First-principles data

PBEsol predicts that ThHfC2 (R-3m) has an E_form of -0.48 eV atom⁻¹.

r2SCAN gives Ca2MgPd13Si2(100) surface (P4mm, tetragonal) an E_surf of 1.51 J m-2.

PBEsol predicts that AuLa2Sb4 (P-4m2, tetragonal) has a shear modulus of 31 GPa and a Young's modulus of 81 GPa.

r2SCAN predicts that BiCo3Sn2TaVZr(100) surface (Cm, monoclinic) (nonmagnetic calculation) (remark: may be polar) has an E_surf of 1.76 J m-2.

HSE06 gives AlLaO12Ti3Zn3 (R-3, rhombohedral) a theoretical E_g of 3.77 eV.

HSE06 predicts that InP4O11 (P-1) has a theoretical lowest direct bandgap of 3.32 eV and a theoretical band gap in the presence of spin-orbit coupling of 3.33 eV.

r2SCAN+rVV10 predicts that AlCdLiMgS4 (Pc, monoclinic) has a theoretical E_g of 3.44 eV.

r2SCAN predicts that antifluorite Mg2Ge (Fm-3m) has a shear modulus of 50 GPa and a Young's modulus of 115 GPa. Experimentally, Mg2Ge (Fm-3m) has a shear modulus of 46.8 GPa (Voigt average from measured stiffnesses).

r2SCAN gives hexagonal NW (P-6m2, hexagonal) a ρ_calc of 16.13 g/cm^3, a formation energy with respect to competing phases of 326 meV atom⁻¹, an atomization energy per atom of 6.53 eV atom⁻¹ and an electronic density of states at the Fermi level N(E_F) of 0.49 per eV per atom. Experiment gives it a density of 15940 kg/m³ (hexagonal).

HSE06 predicts that Ag16GaGdGe7Hg7Se16Te16 (P2, monoclinic) has a theoretical E_g of 0.64 eV.

HSE06 predicts that CuN2Ta (Pna2_1, orthorhombic) has a theoretical E_g of 2.51 eV. In experiments on CuN2Ta (R-3m), the optical gap is 1.5 eV (powder, diffuse reflectance).

r2SCAN predicts that the (001) surface of BaPtGaO (P4/nmm) has an E_vac − E_F of 1.27 eV.

r2SCAN+U predicts that Mo2O9Ra3 (R-3m, rhombohedral) has an average volume per atom of 15.0 Å^3/atom.

r2SCAN+rVV10 gives galena (PbS) an average surface energy of the equilibrium crystal shape of 0.43 J m-2, a flatness of the Wulff construction of 1, an elongation of the equilibrium crystal shape of 1, a Wulff crystal sphericity of 0.94 and an energy of formation for a particle 5 nanometres in size of -0.582 eV atom⁻¹.

r2SCAN+rVV10 gives the (01-15) surface of CaH3IO6 (R3) an E_surf of 0.69 J m-2.

r2SCAN+rVV10 gives the (0001) surface of Ba6WO6F6 (R-3) an E_surf of 0.54 J m-2.